monoclinic FePO4: theory against experiment

Volume
- calculated, r2SCAN+U: 13.87 Å³/atom
- calculated, PBE+U: 14.41 Å³/atom
- calculated, HSE: 14.04 Å³/atom
- measured: 13.69 Å³/atom (295 K, diffraction)

Density
- calculated, HSE: 2.97 g/cm³
- calculated, r2SCAN+U: 3.01 g/cm³
- measured: 3.049 g/cm³ (γ, crystal structure)